Computed values

| compound | symmetry | case | functional | remark | result | lab value |
|---|---|---|---|---|---|---|
| HfTiC2 | P4/mmm | - | PET-OMAD-S (machine-learned potential) | - | elastic constant C44 131.4 GPa | - |
| zincblende CrSb | - | - | MACE-MPA-0 (machine-learned potential) | - | volume 30.2 Å³/atom | CrSb (P63/mmc): volume 19.88 Å³/atom (diffraction) |
| Cs4SnS4 | P-43m | - | HSE06@PBE | - | calculated smallest direct gap 3.202 eV | - |
| LiCuMnF6 | P4_2nm | - | PBE+U | - | formation energy -2.55 eV/atom | - |
| Mg2AsBr | R-3m | +1% equibiaxial strain in (10-10) | PBE | - | calculated smallest direct gap 0.764 eV | - |
| Ni2GeSi | Pmn2_1 | uniaxial strain ε = -1.2% along [001] | PBE | - | density of states within about 0.2 eV of the Fermi level 0.271 states/eV per atom; energy relative to the unstrained cell 0.930 meV/atom; uniaxial stress, positive in tension -1.860 GPa | - |
| CdTeMoO6 | - | sheet, +3% uniaxial strain in its plane, at right angles to a shortest lattice vector | r2SCAN | - | electron affinity 4.79 eV | - |
| Ca2TaTiO6 | Fm-3m | - | MACE-MPA-0 (machine-learned potential) | - | shear modulus (Hill average) 75.78 GPa; Young's modulus (Hill average) 199.4 GPa; elastic constant C11 342.4 GPa; elastic constant C12 99.25 GPa; elastic constant C44 54.69 GPa; Poisson's ratio (Hill average) 0.316 | - |
| TiNbRu2 | Fm-3m | - | r2SCAN+rVV10 | - | mean Fermi velocity 3.452 10⁵ m/s | - |
| InGaNSb | R3m | +2.4% biaxial strain in the (0001) plane, other dimensions held | PBEsol | - | mean distance to the nearest neighbour 2.205 Å; shortest distance from Sb to its first shell of neighbours 2.595 Å; longest distance from Sb to its first shell of neighbours 2.890 Å | - |
| L12 NiPt3 | - | - | AM05 | - | bulk modulus 273 GPa | - |
| Mg4SSe2Te | P3m1 | - | PET-MAD-S 1.6 (machine-learned potential) | - | volume 27.1 Å³/atom | - |
| MgSc2Al | Fm-3m | - | MACE-MPA-0 (machine-learned potential) | - | lowest optical phonon at the zone centre (negative if imaginary) 193.7 cm⁻¹ | - |
| K2TaNbO6 | Pm | - | PBEsol | - | calculated smallest direct gap 2.252 eV | - |
| Ge5Si3 | P3m1 | - | PBE | - | calculated smallest direct gap 0.281 eV | - |
| Ga3AlO6 | Cm | uniaxial strain ε = -1.2% along [010] | HSE06@PBE | - | calculated smallest direct gap 4.348 eV | Al0.5Ga1.5O3 (alloy, monoclinic beta, C2/m): band gap 5.15 eV (film, XPS energy loss onset) |
| PbTeO3 | P21/m | +2% uniaxial strain along [010] | r2SCAN+rVV10 | - | energy relative to the unstrained cell 1.294 meV/atom; uniaxial stress, positive in tension 1.222 GPa | - |
| Ba2SrTi3O9 | Pmm2 | - | PBE | - | formation energy -3.11 eV/atom | - |
| AlGaN2 | Pmma | - | r2SCAN+rVV10 | - | calculated smallest direct gap 2.344 eV | - |
| Cu2NF | P-4m2 | -1.5% biaxial strain in the (001) plane | PBE | - | density of states within about 0.2 eV of the Fermi level 0.332 states/eV per atom; mean Fermi velocity 3.396 10⁵ m/s; energy relative to the unstrained cell 2.651 meV/atom; mean in-plane stress, positive in tension -2.099 GPa | - |
| Mn3FeSb4 | P2/m | - | PBE | - | volume 19.6 Å³/atom | - |
| GeSnO2 | P4/nmm | under 4 GPa pressure | rev-vdW-DF2 | - | calculated band gap 0.00 eV | - |
| Al2PBi | R-3m | on the lattice of Al2PSb | PBEsol | - | mean distance to the nearest neighbour 2.597 Å; mean distance from the Bi site to its 6 nearest neighbours 2.910 Å | - |
| Ag2CuSn | I-4m2 | - | AM05 | doubtful | mean Fermi velocity 9.583 10⁵ m/s | - |